crystal, symmetry, case, expt., method, remark, highest Γ-point phonon frequency [1/cm]
orthorhombic MgGa2SnN4, #25, -, -, PET-MAD-S 1.6 (machine-learned potential), without LO-TO splitting, 703
monoclinic CsSnFBr2, #11, pressurized to 1.5 GPa, -, HSE03+SOC, without LO-TO splitting, 445
γ-Si3N4, Fd-3m, +1% biaxial strain in the (111) plane, unstrained Si3N4 (P63/m): highest zone-centre phonon = 1047 cm⁻¹ (Raman), DFT-HSE06, without LO-TO splitting, 974
Na2TiCl6, P-3m1, -, -, DFT-r2SCAN, without LO-TO splitting, 350
orthorhombic HgMgSe2, #26, +3.6% biaxial strain parallel to (001), -, DFT-r2SCAN, without LO-TO splitting, 262
tetragonal BeCdSe2, #115, with the lattice vectors of BeZnSe2, -, DFT-PBEsol, without LO-TO splitting, 535
orthorhombic Al2NP, #26, -, -, DFT-PBEsol, without LO-TO splitting, 670
Ni2Ag3, R-3m, on the lattice of Pt2Ag3, -, PET-OMat-S (machine-learned potential), without LO-TO splitting, 171
orthorhombic LaPdZn2Al, #44, -, -, DFT-HSE06, without LO-TO splitting, 267
orthorhombic TaNb2Au6In3, #65, -, -, PET-OMAD-S (machine-learned potential), without LO-TO splitting, 187
Nb6NiGa, Pm-3, -, -, DFT-PBEsol, without LO-TO splitting, 250
tetragonal BaCu2As2, #129, with the lattice vectors of BaCu2Sb2, -, HISS, without LO-TO splitting, 141
tetragonal K2CaTa2O7, #139, -, -, DFT-PBEsol, without LO-TO splitting, 800
defect chalcopyrite CdIn2Te4, -, pressurized to 2 GPa, CdIn2Te4 (I-42m) at ambient pressure: highest zone-centre phonon = 169 cm⁻¹ (infrared reflectivity), DFT-r2SCAN, without LO-TO splitting, 185
orthorhombic Au3Ag, #25, pressurized to 4.5 GPa, -, DFT-PBEsol, without LO-TO splitting, 171
tetragonal Ca4AuCu, #97, -, -, DFT-HSE06, without LO-TO splitting, 190